DFT results

Formula	Space group	Case	Functional	Result	measured
tetragonal Al2YLaO6	I-42m	uniaxial ε_[100] = +1.6%, ε_⊥ = 0	r2SCAN	CBM effective mass 0.65 m0	-
cubic LiGa3	Pm-3m	biaxially strained by -2.4% in the (111) plane	LDA	min. optical phonon freq. at Γ (imag. as negative) 96.11 cm-1	-
half-Heusler MgLiP	-	uniaxial strain ε = +1% along [110]	GW (G0W0@PBE)	theoretical band-gap energy 2.3 eV	unstrained MgLiP (F-43m): band gap 2.43 eV (optical)
simple cubic Sn	-	-	optB88-vdW	density of states N(E) averaged over approximately E_F ± 0.4 eV 0.605 states/eV per atom	-